Mn3Al4 (#71) was studied in r2SCAN meta-GGA (remark: the magnetic order is undecided), where its net magnetization equals 0.0 μ_B/atom.

In the lab, MgH2 (P42/mnm) shows a volume of 10.27 Å³/atom (diffraction). Within r2SCAN meta-GGA, MgH2 (#61) is found to have an atomic volume of 9 Å³ per atom.

The (1 0 0) surface of Pt5Se8 (#216) was studied in r2SCAN meta-GGA, where its surface formation energy equals 0.5 J/m².

Eu3Pb7 (#65) was studied in r2SCAN meta-GGA, where its formation energy per atom equals -0.5 eV per atom.

ThFe4Al8 (#139) was studied in r2SCAN meta-GGA, where its net magnetization equals 0.0 μ_B/atom.

Within r2SCAN meta-GGA, InTaO4 (#65) is found to have a r2SCAN electronic dielectric constant of 4.58.

Within r2SCANh, Ca7GeMo8O32 (#1) is found to have a volumetric mass density of 4.36 g/cc and an energy relative to competing phases of 37 meV atom⁻¹.

Within r2SCAN+rVV10, the (0001) surface of Ba3Sn2 (#148) is found to have a surface formation energy of 0.5 J/m².

ScTeI (#59) was studied in HSE06 hybrid DFT, where its calculated minimum direct band gap equals 1.37 eV and its calculated Eg (with SOC) equals 1.08 eV.

Within r2SCAN meta-GGA, HoRuGe (Pnma) is found to have an atomic volume of 18 Å³ per atom.

Within HSE06 hybrid DFT, ZnGe2O5 (#63) is found to have an atomic volume of 11 Å³ per atom.

PrNi (#63) was studied in r2SCAN meta-GGA (remark: another defect is cheaper), where its minimum site-exchange energy of two unlike atoms equals 3.40 eV.

Fe5Co (#65) was studied in r2SCAN meta-GGA, where its largest atomic magnetic moment equals 2.89 μB, its volume magnetization μ0M equals 2.54 T, its abs((N_↑ − N_↓)/(N_↑ + N_↓)) at EF equals 52 % and its E(lowest non-FM order) − E(FM) equals 122 meV per magnetic atom.

Within r2SCAN meta-GGA, the (1 1 0) surface of ZrTi2Ge (#86) is found to have a surface formation energy of 1.7 J/m².

Within r2SCAN meta-GGA, the neutral V_{Cu} defect in stannite Cu2HgSnTe4 is found to have a net magnetic moment of the vacancy supercell relative to the pristine supercell of 0.00 μB.

Within r2SCANh, CsWN2 (#227) is found to have an atomic volume of 21 Å³ per atom.

Within r2SCAN meta-GGA, the (3 1 0) surface of Zr3SnN (#221) (remark: perhaps lowered by a distortion) is found to have a surface formation energy of 1.3 J/m².

Within RPBE, the (110) surface of TiW2Re (F-43m) is found to have a ΔE_CO* (RPBE) of -2.18 eV.

Within r2SCAN meta-GGA, Y2Co7B3 (P6/mmm) is found to have a formation energy per atom of -0.3 eV per atom.

Within r2SCAN meta-GGA, Ta2MnAl3 (#166) is found to have a formation energy per atom of -0.4 eV per atom.

The (113) surface of MgZnSe2 (P-4m2) was studied in r2SCAN+rVV10, where its surface formation energy equals 0.7 J/m².

The (331) surface of HfWTc2 (Fm-3m) was studied in r2SCAN meta-GGA, where its work function Φ equals 4.1 eV.

Within r2SCAN meta-GGA, rhombohedral BiAlO3 (remark: no self-trapped carrier was found) is found to have an energy gain on self-trapping of an excess electron of 0.00 eV.

In experiments on Zn2SnO4 (inverse cubic spinel, Fd-3m), the bulk modulus is 150 GPa (300 K, high-pressure synchrotron powder XRD). Within r2SCAN meta-GGA, Zn2SnO4 (#62) is found to have a B0 of 41 GPa.

Within r2SCAN meta-GGA, Cu15Au4Ge (#123) is found to have a net magnetization of 0.0 μ_B/atom.

The (3 0 1) surface of Sr3Ga2O6 (#4) was studied in r2SCAN meta-GGA (remark: perhaps lowered by a distortion), where its surface formation energy equals 0.8 J/m².

The (02-21) surface of ScZrMnCo3 (#160) was studied in r2SCAN meta-GGA, where its surface formation energy equals 2.2 J/m².

Ce7Rh3 (#186) was studied in r2SCAN meta-GGA, where its largest atomic magnetic moment equals 0.96 μB, its volume magnetization μ0M equals 0.34 T, its abs((N_↑ − N_↓)/(N_↑ + N_↓)) at EF equals 40 % and its E(lowest non-FM order) − E(FM) equals 7 meV per magnetic atom.

Within HSE06, as a correction to r2SCAN+rVV10, the (0 1 0) surface of BeGeN2 (#33) (against: GaN) is found to have a HSE06 ionization potential of 6.88 eV and a depth of the HSE06 conduction band minimum below the vacuum level of 1.82 eV.

Within the study of a defect (r2SCAN+rVV10, against HSE06's band edges), the N_{i} defect in Sb4Se3S3 (#26) is found to have a defect formation energy at mid-gap under the most favorable growth conditions of 2.63 eV and a formation energy of the interstitial with the Fermi level at midgap, referenced to the pure element of 1.60 eV.

The (1 0 3) surface of CaPtAl6 (#123) was studied in r2SCAN meta-GGA, where its surface formation energy equals 1.2 J/m².

LiAcN (P4/nmm) was studied in r2SCAN meta-GGA, where its elongation of the equilibrium morphology equals 1.02, its flatness of the crystal's equilibrium form equals 1, its Wulff area ratio A_{hkl}/A_total for the dominant form equals 28 %, its weighted surface energy γ̄ (Wulff shape) equals 0.53 J/m², its E_f of a 5 nm nanoparticle equals -0.791 eV per atom and its equilibrium morphology sphericity equals 0.90.